Simulation summary

When BiNbLi2O6 (R3) is calculated with r²SCAN+rVV10, the average volume per atom is 11.6 Å3/atom.

When CuAu-type Ga0.5In0.5P is calculated with DFT-PBEsol, the ΔE_f is -0.28 eV/atom.

When ordered Nb4NiSn0.5Si0.5 (P422) is calculated with DFT-PBE, the average DOS within approximately ±0.4 eV of the Fermi level is 0.860 states/eV per atom.

We ran DFT-r2SCAN on SnTiBa2O6 (P4/mmm) and found that its theoretical E_gap is 2.25 eV.

When Ni2LiS4 (Fd-3m) is calculated with MACE-MPA-0 (machine-learned potential), the average volume per atom is 16.2 Å3/atom.

We ran vdW-DF-C09 on TiMnO3-II and found that its net magnetic moment μ is 0.00 Bohr magnetons per atom.

When InSc4Y3N8 (Pm) is calculated with DFT-PBE, the theoretical lowest direct bandgap is 0.501 eV.

We ran DFT-PBEsol on HgInAlTe4 (I-4) and found that its electron effective mass m* is 0.10 mₑ.

We ran DFT-HSE06 on half-Heusler BiFeNb and found that its theoretical lowest direct bandgap is 2.106 eV.

We ran DFT (LDA) on Pt3YB (R-3m) and found that its average volume per atom is 15.4 Å3/atom.

We ran PBE+D3(BJ) on tetradymite-type Sb2SeTe2 (+1.5% (0001) biaxial strain, out-of-plane dimension fixed) (remark: without LO-TO splitting) and found that its highest-frequency Γ mode without LO–TO splitting is 175 cm⁻¹. Experiment gives unstrained Sb2SeTe2 (rhombohedral tetradymite-type, R-3m) a highest zone-centre phonon of 168 cm⁻¹ (300 K, polarised micro-Raman).

When MgMnGe (P4/nmm) (-2.25% uniaxial strain along [001]) is calculated with WC, the average DOS within approximately ±0.2 eV of the Fermi level is 0.585 states/eV per atom, the spin polarization around the Fermi energy is -24.80 % and the highest spin moment of any atom is 2.064 Bohr magnetons. In experiments on unstrained MgMnGe (P4/nmm), the ordered moment is 3.3 μB (for Mn, give or take 0.1, if the moments lie in the basal plane, at 2 K, by neutron diffraction).